Ti2InN (space group P63/mmc) (+3% uniaxial strain along [0001], other dimensions held) was studied in PET-OMAD-S (machine-learned potential), where its elastic strain energy equals 8.470 meV/atom and its σ_uniaxial (tensile > 0) equals 6.426 GPa. Pt2Mo-type VNi2 (space group Immm, orthorhombic) (+4.5% [100] uniaxial strain) was studied in DFT (LDA), where its density of states N(E) averaged over approximately EF ± 0.2 eV equals 0.874 states/eV per atom and its mean Fermi velocity ⟨vF⟩ equals 3.102 10⁵ m/s. Within DFT-PBEsol, ordered LiTa0.5Nb0.5O3 (space group R-3, rhombohedral) (biaxially strained by +1.2% in the (0001) plane) is found to have a cell volume per atom of 10.7 Å³/atom. Within SevenNet-l3i5 (machine-learned potential), WMoCuAl5 (space group P4/mmm, tetragonal) (biaxially strained by -1.5% in the (110) plane) is found to have an elastic strain energy of 5.934 meV/atom and a direction-averaged in-plane stress σip (positive for tension) of -4.387 GPa. Within DFT (LDA), Sr2MoCrO6 (space group P4/mmm, tetragonal) (+2% biaxial (001) strain at constant perpendicular cell length) (remark: not the ground state) is found to have a density of states N(E) averaged over approximately EF ± 0.2 eV of 0.386 states/eV per atom, an electron spin polarization in an energy window around EF of 28.20 %, a largest single-site spin moment (m_max) of 2.135 μ_B and a direction-averaged in-plane stress σip (positive for tension) of 8.639 GPa. ordered CsGeBr1.5I1.5 (space group Pmmm, orthorhombic) was studied in DFT-PBE, where its K0 equals 20 GPa. ordered Ga0.5Al0.5N (space group P3m1, trigonal) was studied in DFT-PBEsol, where its K0 equals 196 GPa. GaBP2 (space group P-6m2, hexagonal) was studied in hybrid DFT (HSE06), where its calculated minimum direct band gap equals 0.849 eV. Within DFT (LDA), AsN (space group Cmc2_1, orthorhombic) is found to have an arithmetic mean of the Voigt and Reuss shear moduli of 45.78 GPa, a Young's modulus (Voigt–Reuss–Hill average) of 108.2 GPa, a Poisson's ratio (Hill) of 0.181, a polycrystalline longitudinal sound velocity of 4.639 km/s and a transverse wave speed cT in a polycrystalline solid of 2.895 km/s. Within DFT (r2SCAN), SnWO5 (space group Pmc2_1, orthorhombic) (-1% [001] uniaxial strain) is found to have a longest O–neighbour distance in the first coordination sphere of 1.977 Å and an average transverse strain of 0.199 %. Within PET-OMAD-S (machine-learned potential), Mo3Ag (space group Pm-3n, cubic) is found to have an arithmetic mean of the Voigt and Reuss shear moduli of 75.42 GPa, a Young's modulus (Voigt–Reuss–Hill average) of 204.6 GPa, an elastic tensor component C11 of 405.7 GPa, an elastic tensor component C12 of 154.2 GPa and an elastic tensor component C44 of 52.87 GPa. monoclinic ZrO2 (+1% [001] uniaxial strain) was studied in SevenNet-0 (machine-learned potential), where its elastic strain energy equals 0.618 meV/atom and its σ_uniaxial (tensile > 0) equals 1.650 GPa. Within DFT (r2SCAN), Zn3SnTe4 (space group P4/mmm) is found to have an E_form of -0.21 eV/atom. Pb3ZrTi2O9 (space group P4mm, tetragonal) (-0.5% [001] uniaxial strain) was studied in DFT (LDA), where its cell volume per atom equals 12.7 Å³/atom. Within DFT-PBE, Na2HgO2 (space group I4/mmm, tetragonal) (biaxially strained by +1.6% in the (001) plane) is found to have an elastic strain energy of 1.556 meV/atom and a direction-averaged in-plane stress σip (positive for tension) of 1.129 GPa. ScFe10Si2 (space group Immm, orthorhombic) was studied in DFT-PBE, where its magnetization M equals 1.54 Bohr magnetons per atom. ordered Ti2In0.5Al0.5N (space group P-6m2, hexagonal) was studied in DFT-PBEsol, where its cell volume per atom equals 13.5 Å³/atom. Ti4C3 (space group R-3m, rhombohedral) (biaxially strained by +1.5% in the (10-10) plane) was studied in DFT-PBEsol, where its density of states N(E) averaged over approximately EF ± 0.2 eV equals 0.751 states/eV per atom, its elastic strain energy equals 2.585 meV/atom and its direction-averaged in-plane stress σip (positive for tension) equals 2.154 GPa. Within PET-OMAD-S+D3(BJ) (machine-learned potential), a two-dimensional structure of Bi2S3 is found to have a minimum optical phonon frequency ω_min at the Γ point (imaginary modes negative) of 42.54 1/cm. Within DFT-PBE, IrCo2 (space group P3m1, trigonal) (+1% [1-100] uniaxial strain) is found to have a calculated E_gap of 0.00 eV. ordered Na2MgSe0.5S1.5 (space group Fmm2, orthorhombic) (+4.5% [010] uniaxial strain) was studied in PBE0@PBE, where its calculated E_gap equals 4.16 eV. ordered Hf0.5Ti0.5B (space group Pmc2_1, orthorhombic) was studied in DFT-PBEsol, where its unit cell dimension a equals 3.120 Å, its unit-cell edge length b equals 4.732 Å, its unit-cell parameter c equals 6.277 Å, its ρ_calc equals 8.886 g/cm^3 and its mean nearest-neighbor separation equals 2.116 Å. In the lab, AuI (P42/ncm) shows a volume of 32.48 Å³/atom (diffraction). AuI (space group P63mc) was studied in DFT-PBE, where its cell volume per atom equals 35.3 Å³/atom. Within RPBE, Cd2Zn2S3Se (space group P3m1) (remark: without LO-TO splitting) is found to have a maximum zone-center phonon frequency (no LO-TO splitting) of 311 1/cm.